Lattice constant c, by material and method

### wurtzite CuCl (P63mc)
| source | value | notes |
|---|---|---|
| lab | 6.42 Å | high-temperature form, above 412 C |
| r2SCAN | 6.277 Å | calculated |
| PBE | 6.325 Å | calculated |
| PBEsol | 6.196 Å | calculated |

### MgLaCu (P-62m)
| source | value | notes |
|---|---|---|
| lab | 4.179 Å | - |
| lab | 4.188 Å | ZrNiAl type |
| r2SCAN | 4.036 Å | calculated |

### MnNi (P4/mmm)
| source | value | notes |
|---|---|---|
| lab | 3.49 Å | diffraction |
| lab | 3.55 Å | L1_0, small primitive tetragonal cell |
| revPBE | 3.593 Å | calculated |
| LDA | 3.534 Å | calculated |
| PBE | 3.583 Å | calculated |

### zircon-type TmVO4
| source | value | notes |
|---|---|---|
| lab | 6.261 Å | - |
| lab | 6.223 Å | tetragonal |
| PBE | 6.288 Å | calculated |
| PBEsol | 6.195 Å | calculated |
| PBE+U | 6.303 Å | calculated |

### EuMn2As2 (P-3m1)
| source | value | notes |
|---|---|---|
| lab | 7.222 Å | trigonal CaAl2Si2-type, 300 K, hexagonal setting, powder XRD |
| PBEsol | 6.906 Å | calculated |

### KCo2As2 (I4/mmm)
| source | value | notes |
|---|---|---|
| lab | 13.563 Å | ThCr2Si2-type tetragonal, 295 K, powder x-ray diffraction |
| lab | 13.58 Å | ThCr2Si2-type tetragonal, single crystal, 150 K, single-crystal x-ray diffraction |
| r2SCAN | 13.67 Å | calculated |

### ThCr2Si2-type LuIr2Si2
| source | value | notes |
|---|---|---|
| lab | 9.807 Å | powder X-ray diffraction of crushed crystals |
| PBEsol | 9.807 Å | calculated |

### NpOSe (P4/nmm)
| source | value | notes |
|---|---|---|
| lab | 6.924 Å | 100 K, diffraction |
| PBEsol | 6.876 Å | calculated |

### Nb2GeC MAX phase (P63/mmc)
| source | value | notes |
|---|---|---|
| lab | 12.82 Å | - |
| r2SCAN | 12.47 Å | calculated |

### BiFeO3 (R3c)
| source | value | notes |
|---|---|---|
| lab | 13.856 Å | rhombohedral perovskite, powder, calcined at 840 C, multiphase sample, XRD Rietveld |
| lab | 13.857 Å | powder X-ray diffraction |
| lab | 13.858 Å | rhombohedrally distorted perovskite, single crystal, hexagonal setting, single-crystal diffraction |
| LDA | 13.06 Å | calculated |

### K2NaMnF6 (I4/mmm)
| source | value | notes |
|---|---|---|
| lab | 8.577 Å | tetragonal distorted elpasolite |
| PBE+U | 8.746 Å | calculated |
| PBE | 8.799 Å | calculated |

### Hf5Si3 (P63/mcm)
| source | value | notes |
|---|---|---|
| lab | 5.557 Å | D8_8 hexagonal |
| lab | 5.558 Å | Mn5Si3 type |
| lab | 5.55 Å | Mn5Si3 type |
| PBEsol | 5.444 Å | calculated |
| r2SCAN | 5.48 Å | calculated |
| PBE | 5.503 Å | calculated |